First-principles data

## hexagonal GaLiSSe (P6̄m2, No. 187), constrained to the InGaSSe lattice
PBE+D3(BJ) results
density of states within about 0.2 eV of the Fermi level: 0.551 states/eV per atom

## hexagonal AgCaAs (P6₃/mmc, No. 194), +3% axial strain in the [112̄0] direction
PBEsol results
volume: 21.9 Å³/atom
expt.: unstrained AgCaAs (P-62m): volume 21.32 Å³/atom (diffraction)

## hexagonal GaInS₂ (P6̄m2, No. 187), biaxial ε_∥ = +1.5%, (0001) plane
optB88-vdW results
volume: 25.2 Å³/atom

## tetragonal NiMn₃As (P4/mmm, No. 123)
PET-OMat-S (machine-learned potential) results
remark: not the ground state
lowest optical phonon at the zone centre (negative if imaginary): -146.5 cm⁻¹

## tetragonal NiRuSi₂ (P4/mmm, No. 123), at a pressure of 1.5 GPa
PBEsol results
lowest optical phonon at the zone centre (negative if imaginary): 130.1 cm⁻¹

## cubic PtH (Fm3̄m, No. 225)
AM05 results
volume: 8.9 Å³/atom

## NaCl, +1% axial strain in the [001] direction
revPBE results
remark: without LO-TO splitting
top optical phonon: 134 cm-1
expt.: NaCl (Fm-3m): highest zone-centre phonon 164 cm⁻¹ (film, far-infrared transmission)

## rhombohedral Sn₂ZnCuO₆ (R3, No. 146)
PBE results
volume: 11.9 Å³/atom

## trigonal AlGa₄InAs₆ (P3m1, No. 156), -0.5% axial strain in the [0001] direction
HSE06@PBE results
calculated smallest direct gap: 1.032 eV

## monoclinic MoW₃Se₄Te₄ (Cm, No. 8), biaxial ε_∥ = -0.8%, (100) plane
PBE+D3(BJ) results
volume: 21.7 Å³/atom

## InBN2 (P-6m2)
r²SCAN+rVV10 results
remark: doubtful: it includes the strain energy of another functional's geometry
energy of formation: 1.12 eV/atom

## tetragonal AlSc₂YN₄ (I4/mmm, No. 139), +2% axial strain in the [100] direction
PBEsol results
energy relative to the unstrained cell: 3.981 meV/atom
uniaxial stress, positive in tension: 5.539 GPa

## hexagonal NbCa₃CAs₂ (P6̄m2, No. 187)
MACE-MPA-0 (machine-learned potential) results
lowest optical phonon at the zone centre (negative if imaginary): 41.47 cm⁻¹

## tetragonal perovskite TiBaO₃, -1.2% axial strain in the [110] direction
rigid-ion Morse (force field) results
remark: doubtful
energy relative to the unstrained cell: 1.375 meV/atom
uniaxial stress, positive in tension: -2.889 GPa

## GeBiInTe₄, 2D sheet, both in-plane lattice constants changed by -1%
PBE results
remark: doubtful
ionization energy: 4.85 eV

## orthorhombic PdPt₂Fe (Pmmm, No. 47)
PBEsol results
net moment: 0.93 μB/atom